First-principles data

Crystal  Symmetry  Case  Functional  Volume [Å³/atom]  measured
TiSe2  P63mc  +1.6% biaxial strain in the (0001) plane  HSE06+D3(BJ)  21.1  unstrained TiSe2 (P-3m1): volume 21.60 Å³/atom (diffraction)
Co2LuGe2  I4/mmm, tetragonal  +3% uniaxial deformation along [001]  DFT-PBEsol  15.0  -